{"compound": "Zr4Al2CN", "space_group": "P-31m", "method": "PBE", "mean density of states in a window of roughly ±0.4 eV centred on EF [states/eV per atom]": 0.358}
{"compound": "zirconium disilicide", "space_group": "I4/mmm", "method": "r2SCAN+rVV10", "mean density of states in a window of roughly ±0.2 eV centred on EF [states/eV per atom]": 0.710, "⟨vF⟩ [10⁵ m/s]": 5.151}
{"compound": "PdNi3Ge2Si2", "space_group": "Pm", "method": "PBE", "remark": "doubtful: it includes the strain energy of another functional's geometry", "E_f [eV/atom]": -0.4}
{"compound": "In3GaO6", "space_group": "R3", "system": "+3.38% shear strain between [0001] and [11-20]", "method": "PBE", "average electron effective mass [m₀]": 0.15}
{"compound": "cadmium germanium nitride", "space_group": "R3m", "method": "MACE-MPA-0 (machine-learned potential)", "atomic volume [Å3/atom]": 14}
{"compound": "rutile titania", "system": "ε = +2% along [001], all other strain components zero", "method": "PBEsol", "mean nearest-neighbor separation [Å]": 1.963, "distance from oxygen to the closest atom in its first coordination shell [Å]": 1.963, "distance from O to its farthest first-shell neighbor [Å]": 1.982}
{"compound": "arsenic nitride", "space_group": "Cmc21", "method": "rev-vdW-DF2", "Voigt–Reuss–Hill shear modulus [GPa]": 33.35, "E_Hill [GPa]": 78.17, "Voigt-Reuss-Hill Poisson ratio ν_VRH": 0.172, "polycrystalline longitudinal elastic wave velocity vl [km s⁻¹]": 4.116, "vt (polycrystal) [km s⁻¹]": 2.591}
{"compound": "triiron tetraselenide", "space_group": "C2/m", "method": "PBEsol", "mean density of states in a window of roughly ±0.2 eV centred on EF [states/eV per atom]": 0.901, "spin polarization near the Fermi level [%]": -27.82, "maximum local spin moment [Bohr magnetons]": 1.357, "expt.": "ordered moment 2.89 μB (monoclinic Cr3S4 type, powder, for Fe, 4.2 K, neutron diffraction)"}
{"compound": "β-cristobalite silicon dioxide", "space_group": "Fd-3m", "system": "ε = +3.6% along [001], all other strain components zero", "method": "PBE", "strain energy per atom [meV/atom]": 11.57, "σ (uniaxial, tension positive) [GPa]": 5.922}
{"compound": "Ru3O8", "space_group": "Cmmm", "method": "LDA", "atomic volume [Å3/atom]": 11}
{"compound": "B1 lithium hydride", "system": "biaxially strained by -1% in the (111) plane", "method": "HSE06@PBE", "computed Eg (direct) [eV]": 3.958}
{"compound": "GaAlPSb", "space_group": "R3m", "system": "biaxially strained by -3% in the (10-10) plane", "method": "PBE", "computed Eg (direct) [eV]": 0.181}
{"compound": "Zn2SSe", "space_group": "P3m1", "method": "HSE06", "computed Eg (direct) [eV]": 2.438}
{"compound": "vanadium tin sulfide (VSnS4)", "space_group": "Cmmm", "method": "PET-OMat-S (machine-learned potential)", "atomic volume [Å3/atom]": 21}
{"compound": "strontium hafnium ruthenium oxide (Sr2HfRuO6)", "space_group": "I4/m", "method": "LDA", "mean density of states in a window of roughly ±0.2 eV centred on EF [states/eV per atom]": 0.302, "spin polarization near the Fermi level [%]": -71.67, "maximum local spin moment [Bohr magnetons]": 1.321}
{"compound": "Ge2Sc2S2Te3", "space_group": "Cm", "method": "PBE", "average electron effective mass [m₀]": 0.59}
{"compound": "Hf2PtS4Se2", "space_group": "P-3m1", "method": "r2SCAN+rVV10", "remark": "doubtful: it includes the strain energy of another functional's geometry", "E_f [eV/atom]": -1.3}
{"compound": "ReSSe", "space_group": "P63mc", "system": "at 1 gigapascals", "method": "rev-vdW-DF2", "a-axis lattice constant [Å]": 3.144, "unit cell dimension c [Å]": 12.72, "ρ [g/cm3]": 9.063, "mean nearest-neighbor separation [Å]": 2.441, "distance from sulfur to the closest atom in its first coordination shell [Å]": 2.370, "distance from S to its farthest first-shell neighbor [Å]": 2.370}
{"compound": "lanthanum disilicate", "space_group": "P21/m", "method": "PET-OMat-S (machine-learned potential)", "atomic volume [Å3/atom]": 15, "expt.": "La2Si2O7 (P-1): volume 13.17 Å³/atom (diffraction)"}
{"compound": "gallium scandium indium nitride (GaSc2InN4)", "space_group": "I4/mmm", "method": "PBE", "atomic volume [Å3/atom]": 12}
{"compound": "Ni3Cu3Sn2 intermetallic", "space_group": "Pm", "system": "+1% [100] uniaxial strain", "method": "r2SCAN", "mean density of states in a window of roughly ±0.2 eV centred on EF [states/eV per atom]": 0.473, "strain energy per atom [meV/atom]": 0.468, "σ (uniaxial, tension positive) [GPa]": 1.111}
{"compound": "VCo2Si6", "space_group": "P-3m1", "method": "PBE", "mean density of states in a window of roughly ±0.2 eV centred on EF [states/eV per atom]": 0.386}
{"compound": "Ba3ZrNb2O9", "space_group": "P4/mmm", "method": "PBEsol", "E_f [eV/atom]": -3.1}
{"compound": "yttrium scandium aluminum nitride (YScAl4N6)", "space_group": "Cm", "system": "biaxially strained by -0.75% in the (001) plane", "method": "r2SCAN", "a-axis lattice constant [Å]": 15.55, "cell parameter along the b axis [Å]": 2.991, "unit cell dimension c [Å]": 5.479, "ρ [g/cm3]": 4.470, "mean nearest-neighbor separation [Å]": 2.033, "distance from scandium to the closest atom in its first coordination shell [Å]": 2.123}